Simulation summary

Crystal, Space group, Case, Functional, Remark, Result, expt.
Pd4Ni2Pt3, Fmm2, -, HSE06, doubtful, volume 14.4 Å³ per atom, -
ZrSn2S5Se, Cm, "sheet, 1 layer", HISS, -, calculated band gap Eg 1.77 eV, -
La9AlSn2, "P4/mmm, no. 123", "neutral Al antisite on the La site (site 1 of 4), 24-atom simulation cell", r²SCAN, -, density of states N(E) averaged over approximately EF ± 0.4 eV 1.077 states/eV per atom, -
Ru5Si3, "P6_3/mcm, no. 193", "neutral Ru antisite on the Si site, 32-atom simulation cell", HSE06, -, density of states N(E) averaged over approximately EF ± 0.4 eV 0.474 states/eV per atom, -
(110) Zr2RuZn surface, "P4/mmm, no. 123", 9.2 Å thick layer, HSE06, -, density of states N(E) averaged over approximately EF ± 0.2 eV 0.452 states/eV per atom, -
LaSnO, -, "slab model of the (100) surface, roughly 10 angstroms thick, using the ordered phase's crystallographic axes, outermost lanthanum atoms replaced by lutetium", HSE06, -, WF 3.40 eV, -
Y2IrGa, P4/mmm, -, r²SCAN, -, density of states N(E) averaged over approximately EF ± 0.4 eV 0.476 states/eV per atom, -
kesterite Cu2ZnGeS4, I-4, "B substituting for Ge, 1 in 4", PBEsol, "doubtful: the moment doesn't fit the electron count, so bands are partly filled on this k-mesh", total spin magnetic moment of the cell 0.573 Bohr magnetons; largest single-site spin moment (m_max) 0.060 Bohr magnetons, -
Sc4Cu2ZnAl, "R-3m, no. 166", -, rev-vdW-DF2, -, density of states N(E) averaged over approximately EF ± 0.2 eV 0.890 states/eV per atom, -
Rb6HgS4, "P6_3mc, no. 186", "Au at the Hg position, 1 out of 4", vdW-DF-C09, -, total spin magnetic moment of the cell 1 Bohr magnetons; largest single-site spin moment (m_max) 0.272 Bohr magnetons, -
YZrCu4Si4, "P4/mmm, no. 123", "Fe at the Cu position, 25% Fe substitution", vdW-DF-cx, -, density of states N(E) averaged over approximately EF ± 0.4 eV 0.423 states/eV per atom; spin polarization near the Fermi level -3.86 %; total spin magnetic moment of the cell 1.036 Bohr magnetons; largest single-site spin moment (m_max) 1.007 Bohr magnetons, -
Pd7AgSe2, I4/mmm, "neutral Se vacancy, 30-atom cell", r²SCAN, "doubtful: the average over energy may be far from the value at the Fermi level itself, and can even change the other way", density of states N(E) averaged over approximately EF ± 0.4 eV 0.601 states/eV per atom, -
CsAgCl2, P4/nmm, "(001) surface, 9.7 Å film", HSE06, -, calculated band gap Eg 3.79 eV, "bulk CsAgCl2 (Cmcm): optical gap 4.17 eV (powder, UV-vis spectrum)"
(100) TiTaCu surface, "P4/nmm, no. 129", 9.5 Å thick layer, r²SCAN, -, surface energy γ 2.35 J/m^2, -
(100) CaCu9Cd2 surface, "P4/mbm, no. 127", 4.1 Å thick layer, HSE06, -, calculated band gap Eg 0.00 eV, -
Ti6AuAs2, "P31m, no. 157", "neutral Ti vacancy (6-fold site), vs. pure elements, 27 atoms/cell", r²SCAN, -, formation energy 1.58 eV, -